[DFT (PBEsol)] SnSi5C6 (space group P-4m2), Bi substituting for Sn, 1 in 4: ΔE_sub = 3.0 eV
[r2SCAN+D3(BJ)] Ta2W2S7Te (space group No. 1), point defect v_S⁰ (site 2 of 7), vs. pure elements, 24 atoms/cell: E_form = 3.7 eV
[r2SCAN meta-GGA] In7GaAs5Sb3 (space group No. 6), point defect S_As (site 4 of 5), 1 of 10 replaced (remark: doubtful): ΔE_sub = 0.0 eV
[r2SCAN meta-GGA] Nb2MnPd (space group No. 123), (110)-oriented surface, 6.1 Å thin film: surface energy σ = 2.2 J m-2
[HSE06 hybrid DFT] Y6ScGaN8 (space group No. 10), point defect Li_i⁰, 32-atom simulation cell: theoretical widest DOS gap near the Fermi level EF = 1.043 eV, theoretical highest occupied to lowest unoccupied eigenvalue gap = 0.000 eV
[HSE06 hybrid DFT] Zr5Ti4Ir4 (space group I4/m): theoretical VBM–CBM gap = 0.0 eV
[r2SCAN meta-GGA] Ag2Cu3 (space group No. 123), (100)-oriented surface, 4.2 Å thin film: workfunction = 4.2 eV
[HSE06 hybrid DFT] YScIn2N4 (space group No. 99), (110)-oriented surface, 9.4 Å thin film: theoretical VBM–CBM gap = 1.6 eV
[HSE06 hybrid DFT] Ir8Cu (space group No. 139), (110)-oriented surface, 17.2 Å thin film (remark: doubtful: it includes the strain energy of another functional's geometry): surface energy σ = 3.2 J m-2
[r2SCAN meta-GGA] chalcopyrite ZnSiAs2: lattice parameter a = 5.611 Å, c lattice constant = 10.91 Å; vs experiment: a = 5.61, c = 10.88 Å
[DFT (PBEsol)] NbCuAl2 (space group P4/mmm), Pd substituting for Cu, 1 in 8: average DOS within approximately ±0.4 eV of the Fermi level = 0.323 states/eV per atom
[AM05] FeGaAl (space group I4mm), neutral Fe-on-Ga antisite, 27-atom cell, from the pure elements (remark: doubtful: it includes the strain energy of another functional's geometry): E_form = 1.0 eV
[DFT (PBEsol)] Mn2Fe3Pd (space group C2/m) (remark: doubtful): formation energy from the elements = 0.1 eV/atom
[r2SCANh] HfPt2O6 (space group No. 162), point defect Hf_i⁰, 27-atom simulation cell (remark: doubtful): theoretical widest DOS gap near the Fermi level EF = 0.812 eV
[MACE-MPA-0 (machine-learned potential)] Zn2HfO4 (space group No. 74), point defect v_Hf⁰, vs. pure elements, 28 atoms/cell: E_form = 14.6 eV
[HSE06 hybrid DFT] Cd3Zn2SeTe4 (space group No. 160), (11-20)-oriented surface, 6.6 Å thin film: theoretical VBM–CBM gap = 2.3 eV